Calculated properties

Sr2CP2Cl2 [C2/m, #12], -1% biaxial strain in the (001) plane
functional: GGA-PBE
remark: without LO-TO splitting
top zone-centre optical mode: 1281 cm⁻¹

rock-salt calcium sulfide [Fm-3m, #225], +2.4% biaxial strain in the (111) plane, other dimensions held
functional: GGA-PBE
remark: without LO-TO splitting
top zone-centre optical mode: 192 cm⁻¹
observed: unstrained CaS (Fm-3m): highest zone-centre phonon 229 cm⁻¹ (single crystal, infrared reflection)